{"formula": "rhombohedral Al9Sr2Ra4", "sg": "R-3m", "xc": "r2SCAN", "volume [Å³ per atom]": 30}
{"formula": "orthorhombic DyCa2Si3", "sg": "Cmcm", "xc": "r2SCAN", "volume [Å³ per atom]": 23}
{"formula": "tetragonal AlGaBeTe4", "sg": "I-4", "xc": "r²SCAN+rVV10", "volume [Å³ per atom]": 29}
{"formula": "double perovskite AlSr2SbO6", "xc": "r2SCAN", "volume [Å³ per atom]": 12}
{"formula": "NaTl2YCl6", "sg": "I4/m", "xc": "r2SCAN", "volume [Å³ per atom]": 29}
{"formula": "rhombohedral TaAgO3", "sg": "R-3c", "xc": "r2SCAN", "volume [Å³ per atom]": 12, "experiment": "TaAgO3 (R3c): volume 12.10 Å³/atom (diffraction)"}
{"formula": "CsCuO", "sg": "I4/mmm", "xc": "r²SCAN+rVV10", "volume [Å³ per atom]": 24, "experiment": "CsCuO (Ama2): volume 25.60 Å³/atom (diffraction)"}
{"formula": "Sr4NTe2F", "sg": "P4mm", "xc": "r²SCAN+rVV10", "volume [Å³ per atom]": 28}
{"formula": "orthorhombic Co4Th4Na", "sg": "Pmmn", "xc": "r²SCAN+rVV10", "volume [Å³ per atom]": 22}
{"formula": "orthorhombic GaLaSb2", "sg": "C222_1", "xc": "r2SCAN", "volume [Å³ per atom]": 28}
{"formula": "tetragonal SnHf2Sb3", "sg": "P-4m2", "xc": "r²SCAN+rVV10", "volume [Å³ per atom]": 24}
{"formula": "monoclinic ordered Mg0.6Zn0.4F2", "sg": "C2/m", "xc": "r2SCAN", "volume [Å³ per atom]": 11}